crystal & space group & system & functional & calculated lowest direct band-gap energy E$_{dir}$ [eV] & measured \\
\hline
cubic BN & - & - & HSE06 hybrid DFT & 10.54 & BN (hexagonal (layered), P63/mmc): smallest direct gap 6.42 eV (film, 300 K, photocurrent excitation spectroscopy) \\
Cs2PtI6 & Fm-3m & - & DFT (PBEsol) & 0.399 & optical gap 1.3 eV (powder, UV-vis-NIR with integrating sphere) \\
GaIn$_2$P$_3$ & I-4m2 & same cell size and shape as In$_2$AlP$_3$ & DFT (PBEsol) & 0.759 & - \\
HgMgSe2 & R3m & - & DFT (PBEsol) & 0.211 & - \\
3C-SiC & - & -3.6% isotropic strain within the (001) plane & revTPSS & 4.372 & unstrained SiC (cubic, F-43m): smallest direct gap 6.0 eV (300 K) \\
ordered In$_{0.5}$Al$_{0.5}$N & Pmc2$_1$ & - & HSE06@PBE & 2.490 & In0.5Al0.5N (alloy, wurtzite, P63mc): optical gap 2.56 eV (film, sputtered on sapphire, degenerate n-type 10^20-10^21 cm-3, Burstein-Moss shifted) \\
perovskite SnBaO$_3$ & - & - & DFT (PBEsol) & 1.277 & smallest direct gap 3.1 eV (cubic perovskite, single crystal, optical transmission) \\
Na$_2$Te & Fm-3m & at 6 GPa & HSE06@PBE & 3.489 & - \\
iron pyrite (FeS$_2$) & - & at 5 GPa & DFT (PBE) & 0.431 & - \\
AlInO$_3$ & R3m & -1.5% isotropic strain within the (0001) plane & GW (G0W0 from PBEsol) & 4.479 & - \\
Cs2TiCl6 & Fm-3m & - & DFT (PBEsol) & 2.255 & - \\
rock-salt RbI & - & - & GW (G0W0 from PBE) & 5.962 & band gap 5.8 eV \\
CdHgS2 & P3m1 & at 6 GPa & PBE0 & 2.104 & - \\
zinc-blende ZnS & F-43m & -2% isotropic strain within the (001) plane & HSE06 hybrid DFT & 3.507 & unstrained ZnS (zincblende, F-43m): band gap 3.7 eV (300 K) \\
YRbS$_2$ & R-3m & +1.6% isotropic strain within the (0001) plane & DFT (PBE) & 2.936 & - \\
MgK$_2$I$_4$ & I4/mmm & - & DFT (PBEsol) & 2.912 & - \\